| crystal | space group | functional | isotropic shear modulus [GPa] | isotropic Young's modulus [GPa] | isotropic Poisson's ratio | elastic constant C11 [GPa] | elastic constant C12 [GPa] | elastic constant C13 [GPa] | observed |
|---|---|---|---|---|---|---|---|---|---|
| cubic TlMnCl3 | - | PBE | 15.9 | 41.2 | 0.298 | 55.3 | 23.3 | 23.3 | - |
| LuNi2B2C | No. 139 | vdW-DF3-opt2 | 76.2 | 203 | 0.329 | 285 | 169 | 139 | C11 293.9 GPa (77 K, ultrasonic phase method), C12 163.4 GPa (77 K, ultrasonic phase method) |
| EuIrGe3 | I4mm | PBE0 | 46.9 | 121 | 0.295 | 174 | 43.5 | 70.2 | - |
| cubic CdS | No. 216 | RPBE | 17.5 | 46.6 | 0.335 | 60.4 | 40.3 | 40.3 | CdS (P63mc): Young's modulus 41 GPa (polycrystal, 298 K), Poisson's ratio 0.364 (isotropic average of measured elastic constants); CdS (hexagonal, P63mc): shear modulus 15 GPa (polycrystal, 293 K) |